Calculated properties

compound & space group & system & functional & remark & result & measured \\
\hline
hexagonal HoGa$_{2}$(10$\bar{1}$1) surface & P6/mmm, #191 & - & RPBE & - & E$_{ad}$ of O using RPBE -1.68 eV; adsorption energy of CO calculated with the RPBE functional -0.66 eV; ΔE_O* − ΔE_CO* from RPBE -1.02 eV & - \\
hcp Cu(0001) surface & P6$_{3}$/mmc, #194 & - & r2SCAN+rVV10 & - & surface energy σ 1.87 J/m² & Cu (Fm-3m): mean surface energy = 1.67 J/m² (solid-vapour, used for boundary data at 1065 C) \\
cubic CoAl$_{2}$ & Fd$\bar{3}$m, #227 & - & revTPSS & - & volume 13.0 Å^3/atom & - \\
tetragonal K$_{4}$Ta$_{3}$O$_{10}$ & I4/mmm, #139 & - & r²SCAN & - & rigidity modulus 67 GPa; E-modulus 169 GPa & - \\
trigonal ScGeO$_{3}$ & P$\bar{3}$1m, #162 & - & r²SCAN & - & rigidity modulus 53 GPa; E-modulus 139 GPa & - \\
LaNi2GeSb & P4/nmm & - & RPBE & −0.12 eV on another face & E$_{ad}$ of H using RPBE -0.44 eV & - \\
RhTe2 & Pa-3 & (110) surface & r²SCAN & - & surface energy σ 0.54 J/m² & - \\
double perovskite Ba$_{2}$NiWO$_{6}$ & - & - & HSE06 & - & calculated band gap E$_{g}$ 4.61 eV & band gap = 3.2 eV (powder, UV-visible diffuse reflectance) \\